Calculated properties

We ran GGA-PBEsol on hexagonal InN and found that its mean atomic volume is 15.5 Å³ per atom. Experimentally, it has a volume of 15.39 Å³/atom (diffraction).
We ran LDA on PbSnS2 [R-3m] and found that its mean atomic volume is 23.9 Å³ per atom.
When ordered Sn₀.₅Si₀.₅C [P3m1, no. 156] is calculated with PBE+D3(BJ), the mean atomic volume is 13.3 Å³ per atom.
When fluorite-type PtAl₂ is calculated with GGA-PBEsol, the mean atomic volume is 17.2 Å³ per atom. When it is measured, the volume is 17.20 Å³/atom (diffraction).
When α-MoTe₂ (-1% (0001) biaxial strain) is calculated with rev-vdW-DF2, the mean atomic volume is 25.0 Å³ per atom. When unstrained MoTe2 (P63/mmc) is measured, the volume is 24.96 Å³/atom (diffraction).
When Fe₂CoNi [P4mm, no. 99] (+0.75% axial strain in the [100] direction) is calculated with MACE-MPA-0 (machine-learned potential), the mean atomic volume is 11.5 Å³ per atom.
When Pd₃Ni₃GeSi₂ [P6̄, no. 174] (+0.5% (0001) biaxial strain) is calculated with SevenNet-l3i5 (machine-learned potential), the mean atomic volume is 13.1 Å³ per atom.
When Ca₂YNbO₆ [Cc, no. 9] is calculated with r²SCAN, the mean atomic volume is 14.7 Å³ per atom.
When Rb₂V₄O₉ [P4₂/m, no. 84] is calculated with PBE+U, the mean atomic volume is 17.0 Å³ per atom.
We ran GGA-PBE on Ge3SiO8 [Cmmm] and found that its mean atomic volume is 9.4 Å³ per atom.
When LaCuOSe [P4/nmm] is calculated with r2SCAN+D3(BJ), the mean atomic volume is 17.8 Å³ per atom. Experiment gives it a volume of 18.19 Å³/atom (diffraction).
When PbCd₂Se₃ [P3̄m1, no. 164] is calculated with GGA-PBEsol, the mean atomic volume is 24.1 Å³ per atom.